Calculated properties

[BEEF-vdW] BiSn2Pd8 (C2/m, monoclinic), uniaxial [100] strain of -1.6%: theoretical energy band gap = 0.0 eV
[DFT-PBEsol] Li3NbO4 (lithium orthoniobate) (I4/mmm, tetragonal): G_VRH = 99.31 GPa, modulus of elasticity (Hill average) = 231.8 GPa, elastic modulus C11 = 362.3 GPa, elastic modulus C12 = 86.14 GPa, elastic modulus C13 = 49.32 GPa
[DFT-r2SCAN] In3AgAu3Pd2 (P-62m, hexagonal), external pressure of 10 GPa: dilatation ΔV/V = -6.650 %
[DFT-PBEsol] GaPt2Hg2 (P4/mbm, tetragonal): D(E) averaged from about 0.2 eV below to about 0.2 eV above E_F = 0.358 states/eV per atom, energy difference ΔE with respect to the Immm phase = 46.82 meV atom⁻¹
[OFR2] W3TaSe6Te2 (P-6m2, hexagonal): D(E) averaged from about 0.4 eV below to about 0.4 eV above E_F = 0.262 states/eV per atom
[HSEsol] Pu4SeS3 (Pm-3m, cubic), +2.4% biaxial strain parallel to (001): highest spin moment of any atom = 5.161 Bohr magnetons
[DFT-r2SCAN] CoRuAcO6 (P312, trigonal), -3% biaxial strain parallel to (10-10): lattice constant c = 5.151 Å, crystal density = 7.025 g/cm^3, average nearest-neighbour interatomic distance = 1.936 Å, minimum first-shell distance around Ru = 1.913 Å, largest Ru–ligand distance in the first coordination shell = 1.931 Å, perpendicular strain ε_⊥ along the (10-10) normal = 2.911 %
[DFT (LDA)] BaMoO4 (barium molybdate) (I41/amd, tetragonal): theoretical energy band gap = 4.0 eV [expt.: BaMoO4 (I41/a): band gap = 4.43 eV (Urbach fit of absorption edge)]
[DFT-PBEsol] YInPo2 (R-3m, rhombohedral): crystal density = 7.562 g/cm^3, average nearest-neighbour interatomic distance = 3.203 Å, cell parameter a = 4.413 Å, lattice constant c = 24.29 Å, ⟨d⟩ from the In site to its 6 NNs = 3.363 Å
[DFT-PBEsol] Cd3Zn3S5Se (P1, triclinic), lattice fixed to that of Mg3Zn3S5Se: electron band mass = 0.14 m_e
[DFT-r2SCAN] Ga2ScB2N5 (R3m): crystal density = 4.690 g/cm^3, average nearest-neighbour interatomic distance = 1.730 Å, cell parameter a = 3.012 Å, lattice constant c = 37.33 Å, ⟨d⟩ from the Sc site to its 4 NNs = 2.019 Å
[SevenNet-0 (machine-learned potential)] TlInCl6 (R-3, rhombohedral): E_form = -0.9 eV/atom